{"formula": "cubic LiMgRhSn", "sg": "F-43m", "xc": "LDA", "density of states within about 0.2 eV of the Fermi level [states/eV per atom]": 0.402, "mean Fermi velocity [10⁵ m/s]": 7.886, "shear modulus (Hill average) [GPa]": 49.08, "Young's modulus (Hill average) [GPa]": 127.5, "elastic constant C11 [GPa]": 138.2, "elastic constant C12 [GPa]": 89.15}
{"formula": "rhombohedral ordered In0.5Al0.5N", "sg": "R3m", "xc": "PET-OMAD-S (machine-learned potential)", "bulk modulus [GPa]": 159}
{"formula": "O3-NaScO2", "sg": "R-3m", "xc": "GGA-PBEsol", "remark": "doubtful", "hole mass (harmonic mean over directions) [m_e]": 0.973}
{"formula": "rhombohedral LuBSe3", "sg": "R-3c", "xc": "GGA-PBEsol", "elastic Debye temperature [K]": 235.1}
{"formula": "Li2SiN2", "sg": "I4/mmm", "case": "on the lattice of Li2CN2", "xc": "r²SCAN", "hole mass (harmonic mean over directions) [m_e]": 1.368}
{"formula": "TaWSi", "sg": "P3m1", "xc": "r²SCAN", "resistivity times mean free path, ρλ (in the basal plane) [10⁻¹⁶ Ω m²]": 11.83, "resistivity times mean free path, ρλ (along c) [10⁻¹⁶ Ω m²]": 9.654}
{"formula": "TaGa3", "sg": "I4/mmm", "xc": "LDA", "density of states within about 0.2 eV of the Fermi level [states/eV per atom]": 0.181}
{"formula": "3C-silicon carbide", "sg": "F-43m", "case": "uniaxially strained by -2.4% along [110]", "xc": "GGA-PBEsol", "mean electron mass [electron masses]": 0.29, "observed": "unstrained SiC (3C, F-43m): electron mass 0.32 m_e (conductivity)"}
{"formula": "cubic BeZn3Se4", "sg": "P-43m", "xc": "r²SCAN", "volume [Å³ per atom]": 21}
{"formula": "galena (PbS)", "sg": "Fm-3m", "xc": "r²SCAN", "volume [Å³ per atom]": 27, "observed": "volume 25.86 Å³/atom (120 K, diffraction)"}
{"formula": "tetragonal ZrNbCN", "sg": "I41md", "xc": "GGA-PBE", "density of states within about 0.2 eV of the Fermi level [states/eV per atom]": 0.330}
{"formula": "rhombohedral Ba2AsCl", "sg": "R-3m", "xc": "r²SCAN", "mean electron mass [electron masses]": 0.47}
{"formula": "wurtzite ZnO", "sg": "P63mc", "case": "+3.6% biaxial strain in the (0001) plane", "xc": "GGA-PBEsol", "remark": "without LO-TO splitting", "top optical phonon [cm⁻¹]": 497, "observed": "ZnO (P63mc): highest zone-centre phonon 552 cm⁻¹ (the silent B1 mode, at 10 K, by inelastic neutron scattering, on a single crystal)"}
{"formula": "NbRuN", "sg": "P4/nmm", "xc": "r²SCAN", "density [g/cm³]": 9.611, "mean distance to the nearest neighbour [Å]": 2.103, "lattice constant a [Å]": 3.020, "lattice constant c [Å]": 7.880, "mean distance from the Nb site to its 5 nearest neighbours [Å]": 2.180}
{"formula": "tetragonal Al2BP3", "sg": "I-4m2", "xc": "GGA-PBEsol", "volume [Å³ per atom]": 17}
{"formula": "hexagonal MoRu3", "sg": "P-6m2", "xc": "GGA-PBE", "volume [Å³ per atom]": 14}